First-principles data

BaSrTi2O6 (space group Fm-3m), on the r2SCAN structure; HSE06 hybrid DFT; computed smallest direct gap: 3.27 eV [experiment: BaSrTi2O6 (alloy, Pm-3m): smallest direct gap = 3.96 eV (film, optical transmittance)]
trippkeite (CuAs₂O₄); r2SCAN0; a-axis length: 8.608 Å; c-axis length: 5.514 Å [experiment: a = 8.59, c = 5.57 Å (trippkeite, single crystal, X-ray diffraction)]
orthorhombic Ba₂SiO₄ (space group Pnma); GGA-PBEsol; atomic volume: 15.6 Å3/atom [experiment: volume = 15.84 Å³/atom (diffraction)]
tetragonal Cs₅P₅Se₁₂ (space group P4̄); r2SCAN-L; a-axis length: 14.139 Å; c-axis length: 7.607 Å [experiment: a = 13.968, c = 7.546 Å (292 K, diffraction)]
orthorhombic MgBaF₄ (space group Cmc2₁); r2SCAN meta-GGA; a-axis length: 4.119 Å; b lattice parameter: 14.456 Å; c-axis length: 5.811 Å [experiment: a = 4.127, b = 14.514, c = 5.82 Å (250 K, diffraction, on the paper's own axes)]
monoclinic Sn₂K₂S₅ (space group C2/c); PBE0; ΔH_f: -0.84 eV per atom
Heusler AlZrNi₂; OFR2; a-axis length: 6.067 Å [experiment: a = 6.123 Å (Cu2MnAl type)]
orthorhombic ZnSb, r2SCAN-optimized structure; G0W0 from r2SCAN, plus r2SCAN's shift by spin-orbit coupling; computed smallest direct gap: 0.86 eV
alpha-MnSO₄; HSE06 hybrid DFT; computed band gap E_g: 5.97 eV
orthorhombic Li₂SiO₃ (space group Cmc2₁); rev-vdW-DF2; atomic volume: 9.9 Å3/atom [experiment: volume = 9.83 Å³/atom (298 K, diffraction)]
1T-ZrS₂; r2SCAN-L; a-axis length: 3.682 Å; c-axis length: 6.055 Å [experiment: a = 3.662 Å (hexagonal)]
zeta-Fe2N-type V₂C; r2SCANh; a-axis length: 4.464 Å; b lattice parameter: 5.766 Å; c-axis length: 4.963 Å [experiment: a = 4.567, b = 5.744, c = 5.026 Å (diffraction, on the paper's own axes)]